First-principles data

## CuGaS2 (Ima2)
DFT-PBEsol results
volume per atom: 18.7 Å³/atom
experiment: CuGaS2 (I-42d): volume = 18.72 Å³/atom (diffraction)

## hexagonal zinc telluride (P6₃mc, No. 186)
DFT (LDA) results
volume per atom: 27.9 Å³/atom
experiment: volume = 27.59 Å³/atom (diffraction)